Calculated properties

Sc$_{3}$Ga$_{5}$BAl$_{3}$N$_{12}$ in P31m, No. 157; r2SCAN; calculated smallest direct gap: 2.747 eV
W3ReO12 in Amm2; PBE; average volume per atom: 14.1 Å3/atom
NiAgCu2 in R3m; r2SCAN; calculated bandgap: 0.00 eV
fluorite-type CoSi2 in Fm-3m, +1.2% biaxial strain in the (001) plane; WC; average DOS within approximately ±0.2 eV of the Fermi level: 0.355 states/eV per atom; mean Fermi speed: 7.246 10⁵ m/s
NaLiI6O16 in P-4, -0.8% biaxial strain in the (100) plane; PBE (remark: doubtful: the cells may differ in a second way, such as a distortion that only some of them made, so their differences needn't come from the stated change); calculated smallest direct gap: 3.137 eV
GeSi$_{2}$O$_{6}$ in C2, No. 5; r2SCAN (remark: doubtful: it includes the strain energy of another functional's geometry); E$_{f}$: -2.60 eV atom⁻¹
Cu$_{3}$SnO in P$\bar{4}$m2, No. 115; PET-OMat-S (machine-learned potential); average volume per atom: 14.9 Å3/atom
In$_{7}$NP$_{6}$ in Imm2, No. 44; GFN1-xTB (tight binding); isotropic shear modulus μ (Hill approximation): 25.60 GPa; VRH Young's modulus: 68.02 GPa
MnCo2Ni in Pmma, +2% uniaxial strain along [010]; TPSS; average DOS within approximately ±0.2 eV of the Fermi level: 1.131 states/eV per atom; spin polarization around the Fermi energy: -28.01 %; largest local spin magnetic moment μ$_{spin}$: 3.115 Bohr magnetons
Cd$_{2}$Hg$_{2}$S$_{3}$Se in P3m1, No. 156; r2SCAN; calculated smallest direct gap: 0.372 eV
lead zirconate (PbZrO$_{3}$) in P4mm, No. 99; MACE-MPA-0 (machine-learned potential); average volume per atom: 15.2 Å3/atom; vs measured: PbZrO3 (Pbam): volume 14.25 Å³/atom (300 K, diffraction)
CdTeMoO$_{6}$ in P$\bar{4}$2$_{1}$m, No. 113, (001) plane strained biaxially by +1.2%; rev-vdW-DF2; hole conductivity effective mass (directional harmonic mean): 1.808 m_0; E$_{strained}$ − E$_{unstrained}$: 1.831 meV/atom; mean in-plane stress σ$_{∥}$ (positive = tensile): 1.959 GPa
WMo$_{3}$N$_{4}$ in P$\bar{3}$m1, No. 164; PBEsol; average volume per atom: 9.9 Å3/atom
L21 MnNi$_{2}$Ge; r2SCAN; average volume per atom: 12.0 Å3/atom
GaAlAs2 in Pm; SevenNet-l3i5+D3(BJ) (machine-learned potential); average volume per atom: 23.0 Å3/atom
SnSiO$_{4}$ in C222$_{1}$, No. 20, uniaxially strained by +1.6% along [100]; SevenNet-l3i5 (machine-learned potential); E$_{strained}$ − E$_{unstrained}$: 0.228 meV/atom; longitudinal stress in uniaxial tension (+) or compression (−): 0.263 GPa
Ti$_{4}$ZnSnC$_{2}$ in P$\bar{6}$m2, No. 187; PBE; average volume per atom: 14.5 Å3/atom
W$_{4}$S$_{3}$Se$_{5}$ in Pm, No. 6; LDA; hole conductivity effective mass (directional harmonic mean): 0.777 m_0
InAl$_{3}$O$_{6}$ in R3, No. 146; SevenNet-l3i5+D3(BJ) (machine-learned potential); E$_{f}$: -2.69 eV atom⁻¹
2H-WTe2 in P63/mmc; LDA (remark: without LO-TO splitting); top zone-centre optical mode: 249 cm⁻¹
GaAlNP in Pmm2, No. 25; PBE; average volume per atom: 15.5 Å3/atom
Zr6NbN7 in R-3m; PBEsol; E$_{f}$: -1.86 eV atom⁻¹
Cd$_{2}$AsCl in P3m1, No. 156, 4.5 GPa; r2SCAN+D3(BJ); average volume per atom: 24.5 Å3/atom
Mg$_{2}$GeSnO$_{6}$ in R3, No. 146; SevenNet-0+D3(BJ) (machine-learned potential); elastic stiffness coefficient c$_{44}$: 66.33 GPa; ν$_{H}$: 0.292; polycrystalline P-wave velocity: 7.030 km s⁻¹; shear sound speed (polycrystalline): 3.808 km s⁻¹; Debye temperature from elastic wave velocities: 575.0 K
magnesium germanium nitride (MgGeN$_{2}$) in R3m, No. 160, (0001) plane strained biaxially by +0.75%; r2SCAN (remark: without LO-TO splitting); top zone-centre optical mode: 830 cm⁻¹
K$_{3}$NbO$_{8}$ in I$\bar{4}$2m, No. 121, (100) plane strained biaxially by +1.2%; r2SCAN; cell parameter along the c axis: 7.839 Å; theoretical density: 3.067 g/cc; average nearest-neighbour interatomic distance: 1.843 Å; d$_{min}$(Nb–first shell): 2.007 Å; maximum first-shell bond length around niobium: 2.060 Å; ε$_{zz}$ (z normal to the (100) plane): -0.597 %; vs measured: unstrained K3NbO8 (I-42m): c = 7.872 Å (powder X-ray diffraction)
LiZn$_{2}$Pt in Fm$\bar{3}$m, No. 225; PBEsol; average volume per atom: 13.6 Å3/atom
boron arsenide (BAs), free-standing 2D crystal; PBEsol; valence band maximum below the vacuum level: 4.97 eV
MoSSe, free-standing 2D crystal, +2.4% uniaxial strain along the shortest lattice vector; PET-OMAD-S (machine-learned potential); E$_{strained}$ − E$_{unstrained}$: 5.770 meV/atom; uniaxial membrane stress (negative in compression): 2.604 N/m
TaNbW$_{2}$S$_{8}$ in P1, No. 1, (100) plane strained biaxially by -3%; vdW-DF2 (remark: doubtful: the average over energy may be far from the value at the Fermi level itself, and can even change the other way); average DOS within approximately ±0.4 eV of the Fermi level: 0.436 states/eV per atom
brucite MgH$_{2}$O$_{2}$ in P$\bar{3}$m1, No. 164; HSE06; calculated smallest direct gap: 6.393 eV
Cd$_{2}$SnSe$_{2}$Te in P3m1, No. 156, 1.5 GPa; PET-OMat-S (machine-learned potential); average volume per atom: 26.0 Å3/atom